Simulation summary

r2SCAN gives wurtzite GaN alloyed with Ca and Hf at 16.7% and 16.7% of the cation sites, respectively (film orientation (0001), 0% biaxial strain, Ga₃₂Ca₈Hf₈N₄₈ simulation cell, one quasi-random structure) (remark: not checked against measurements) a cell length a of 3.355 Å and a unit-cell parameter c of 5.302 Å. r2SCAN predicts that post-perovskite NaIrO₃ (lattice constants a < c < b) has a cell length a of 3.067 Å, a unit cell dimension b of 10.166 Å and a c-axis length of 7.152 Å. Measurements on it find a = 3.04, b = 10.358, c = 7.177 Å (post-perovskite (CaIrO3 type), Cmcm setting, synchrotron powder XRD, on the paper's own axes). LDA predicts that the 16-formula-unit anatase TiO₂ supercell with 1 Zr substituted for Ti (stress-free P4̄m2 crystal, ideal anatase frame, a no longer than b) (remark: not checked against measurements) has an a-axis length of 3.756 Å, a unit-cell dimension b of 3.756 Å, a c-axis length of 9.548 Å and a cell volume per formula unit of 33.67 Å3. LDA predicts that layered hexagonal (held flat) GaN with Zn on 18.8% of the cation sites and compensating vacancies on 6.25% of the N sites (stress-free, one quasi-random Ga39Zn9N45 cell) (remark: not checked against measurements) has a cell length a of 3.324 Å and a unit-cell parameter c of 4.572 Å. r2SCAN predicts that polar orthorhombic (space group No. 29) HfO₂ co-substituted with La (6.25% of cation sites) and Al (6.25% of cation sites) plus compensating O-site vacancies (3.12% of O sites) (σ = 0, single SQS configuration, Hf₂₈La₂Al₂O₆₂) (remark: not checked against measurements; the polar phase is strongly distorted) has a cell length a of 5.270 Å, a cell length b of 5.052 Å and a unit-cell parameter c of 5.099 Å. r2SCAN predicts that KGa (space group No. 62) (axes b < c < a) has a cell length a of 10.049 Å, a unit cell dimension b of 4.471 Å and a c-axis length of 6.394 Å. r2SCAN gives CaCu₄Al₈ (space group No. 139) a cell length a of 8.774 Å and a c-axis length of 5.098 Å. PBEsol predicts that MgNi2Sn (space group Fm-3m) has a cell length a of 6.0919 Å. Measurements on it find a = 6.109 Å (Cu2AlMn type (L21)). r2SCAN gives polar o-phase Hf₀.₅Zr₀.₅O₂ (Pca2_1) doped with La on 6.25% of cation sites, with 1.56% of the O sites vacant for charge compensation and a further 3.12% vacant uncompensated (σ = 0, single SQS configuration, Hf₁₅Zr₁₅La₂O₆₁) (remark: not checked against measurements) a cell length a of 5.290 Å, a cell length b of 5.073 Å and a unit-cell parameter c of 5.108 Å. r2SCAN+rVV10 gives TiO₂:Ga,Ta (rutile, 1 Ga_Ti + 1 Ta_Ti in 8 f.u.) (lowest-energy config. found, stress = 0, SG Cm, ideal rutile axes, a ≤ b) (remark: not checked against measurements) an a-axis length of 4.601 Å, a unit-cell dimension b of 4.601 Å, a c-axis length of 2.971 Å, a cell volume per formula unit of 31.44 Å3 and a maximum deviation of the cell angles from 90° of 0.2 °. LDA predicts that perovskite-structured CaZrO₃ (coherently strained (111) film, biaxial ε∥ = 0%, P21/c symmetry, referred to pseudocubic axes with c ≥ b ≥ a) (remark: not checked against measurements) has an a-axis length of 3.932 Å, a unit-cell dimension b of 3.981 Å, a c-axis length of 3.981 Å, a cell volume per formula unit of 62.30 Å3, a mean angle subtended at a shared anion by adjacent octahedral cations of 144.3 ° and a maximum deviation of the cell angles from 90° of 0.8 °. r2SCAN+rVV10 predicts that anatase TiO₂ with 3 Ti replaced by Sc plus 1 Sc interstitial per 12 f.u. (most stable configuration found, fully relaxed cell, P1 symmetry, ideal anatase axes with a ≤ b) (remark: not checked against measurements) has an a-axis length of 3.860 Å, a unit-cell dimension b of 3.954 Å, a c-axis length of 9.563 Å, a cell volume per formula unit of 36.49 Å3 and a maximum deviation of the cell angles from 90° of 0.3 °. LDA gives wurtzite AlN alloyed with Zn and Ti at 25% and 25% of the cation sites, respectively (σ = 0, single SQS configuration, Al₂₄Zn₁₂Ti₁₂N₄₈) (remark: not checked against measurements) a cell length a of 3.166 Å and a unit-cell parameter c of 5.013 Å. r2SCAN gives Ge-doped rocksalt Al₀.₇₅Sc₀.₂₅N with Ge on 6.25% of cation sites and charge-compensating cation vacancies on 2.08% (σ = 0, single SQS configuration, Al₃₂Sc₁₂Ge₃N₄₈) (remark: not checked against measurements) a cell length a of 4.184 Å. LDA gives gadolinium-doped zinc blende Al₀.₆₇Sc₀.₃₃N, 8.33 at.% on the cation sublattice (σ = 0, single SQS configuration, Al₂₈Sc₁₆Gd₄N₄₈) (remark: not checked against measurements) a cell length a of 4.567 Å. LDA predicts that polar orthorhombic (Pca21) Hf0.5Zr0.5O2 with Fe on 12.5% of the cation sites and compensating vacancies on 3.12% of the O sites (stress-free, one quasi-random Hf14Zr14Fe4O62 cell) (remark: not checked against measurements) has a cell length a of 5.188 Å, a cell length b of 4.976 Å and a unit-cell parameter c of 5.013 Å. LDA gives wurtzite ZnO with In on 12.5% of the cation sites and compensating vacancies on 6.25% of the cation sites (stress-free, one quasi-random Zn39In6O48 cell) (remark: not checked against measurements) a cell length a of 3.247 Å and a unit-cell parameter c of 5.096 Å. PBEsol predicts that polar orthorhombic (space group No. 29) Hf₀.₅Zr₀.₅O₂ co-substituted with Al (6.25% of cation sites) and Ge (3.12% of cation sites) plus compensating O-site vacancies (1.56% of O sites) (σ = 0, single SQS configuration, Zr₁₅Hf₁₄Al₂GeO₆₃) (remark: not checked against measurements) has a cell length a of 5.236 Å, a cell length b of 4.997 Å and a unit-cell parameter c of 5.042 Å. r2SCAN+rVV10 gives Al₀.₆₇Sc₀.₃₃N:Si with compensating cation vacancies, layered hexagonal with the layers fixed flat, cation-site fractions 18.8% Si and 6.25% vacant (σ = 0, single SQS configuration, Al₂₀Sc₁₆Si₉N₄₈) (remark: not checked against measurements) a cell length a of 3.385 Å and a unit-cell parameter c of 4.318 Å. LDA gives perovskite-structured BaZrO₃ (coherently strained (111) film, biaxial ε∥ = -2%, P1̄ symmetry, referred to pseudocubic axes with c ≥ b ≥ a) (remark: not checked against measurements) an a-axis length of 4.102 Å, a unit-cell dimension b of 4.118 Å, a c-axis length of 4.123 Å, a cell volume per formula unit of 69.59 Å3, a mean angle subtended at a shared anion by adjacent octahedral cations of 168.3 ° and a maximum deviation of the cell angles from 90° of 1.6 °. r2SCAN+rVV10 gives B-doped wurtzite GaN with B on 4.17% of cation sites (film orientation (0001), -3% biaxial strain, Ga₄₆B₂N₄₈ simulation cell, one quasi-random structure) (remark: not checked against measurements) a cell length a of 3.056 Å and a unit-cell parameter c of 5.210 Å. PBEsol gives layered hexagonal (held flat) Zn0.67Mg0.33O with Y on 8.33% of the cation sites and compensating vacancies on 4.17% of the cation sites (stress-free, one quasi-random Zn26Mg16Y4O48 cell) (remark: not checked against measurements) a cell length a of 3.492 Å and a unit-cell parameter c of 4.359 Å. PBEsol predicts that rock salt AlN with Zn on 4.17% of the cation sites and Hf on 4.17% of the cation sites (stress-free, one quasi-random Al44Zn2Hf2N48 cell) (remark: not checked against measurements) has a cell length a of 4.088 Å. LDA gives O-deficient orthorhombic Pca2_1 HfO₂ with uncompensated vacancies on 3.12% of the O sites ((001) film, biaxial misfit strain 0%, Hf₃₂O₆₂ computational cell) (remark: not checked against measurements) a cell length a of 5.182 Å, a cell length b of 4.974 Å and a unit-cell parameter c of 4.976 Å. r2SCAN+rVV10 gives wurtzite Al0.75Sc0.25N with Si on 18.8% of the cation sites and compensating vacancies on 6.25% of the cation sites (stress-free, one quasi-random Al24Sc12Si9N48 cell) (remark: not checked against measurements) a cell length a of 3.224 Å and a unit-cell parameter c of 4.845 Å. PBEsol gives perovskite-structured SrHfO₃ (orthorhombic Pnma film, (001) epitaxy, isotropic in-plane strain +2%, pseudocubic axes b ≥ a) (remark: not checked against measurements) an a-axis length of 4.153 Å, a unit-cell dimension b of 4.153 Å, a c-axis length of 4.021 Å, a cell volume per formula unit of 69.35 Å3 and a mean angle subtended at a shared anion by adjacent octahedral cations of 157.5 °. PBEsol predicts that Y-doped wurtzite GaN with Y on 33.3% of cation sites (film orientation (0001), -2% biaxial strain, Ga₃₂Y₁₆N₄₈ simulation cell, one quasi-random structure) (remark: not checked against measurements) has a cell length a of 3.329 Å and a unit-cell parameter c of 5.411 Å. PBEsol predicts that perovskite-structured CaTiO₃ ((001) film clamped to the lattice of SrMoO3, space group Pmn21, pseudocubic axes a ≤ b) (remark: not checked against measurements) has an a-axis length of 3.951 Å, a unit-cell dimension b of 3.951 Å, a c-axis length of 3.717 Å, a cell volume per formula unit of 58.03 Å3 and a mean angle subtended at a shared anion by adjacent octahedral cations of 153.1 °. LDA predicts that orthorhombic Pca21 HfO₂ in which Al takes 12.5% of the metal sites by filling one adjacent metal plane after another normal to the a axis and 3.12% of the O atoms are removed to balance the charge (no external stress, supercell composition Hf₂₈Al₄O₆₂) (remark: not checked against measurements) has a cell length a of 5.174 Å, a cell length b of 4.948 Å and a unit-cell parameter c of 4.993 Å. RPBE gives L21 Ni₂ZrAl (remark: the lattice has imaginary phonons at 295 K in one or more functionals) a cell length a of 6.1758 Å. As measured, Ni2ZrAl (Fm-3m) has a = 6.12 Å. PBEsol gives Ruddlesden-Popper Ba3Ti2O7 ((001) film at -2% biaxial strain, space group I4/mmm, the ideal Ruddlesden-Popper cell's axes a ≤ b) (remark: not checked against measurements) an a-axis length of 3.915 Å, a unit-cell dimension b of 3.915 Å, a c-axis length of 21.424 Å, a cell volume per formula unit of 164.16 Å3 and a mean angle subtended at a shared anion by adjacent octahedral cations of 179.4 °. r2SCAN+rVV10 predicts that AlN:Zr with compensating cation vacancies, layered hexagonal with the layers fixed flat, cation-site fractions 18.8% Zr and 6.25% vacant (σ = 0, single SQS configuration, Al₃₆Zr₉N₄₈) (remark: not checked against measurements) has a cell length a of 3.383 Å and a unit-cell parameter c of 4.300 Å.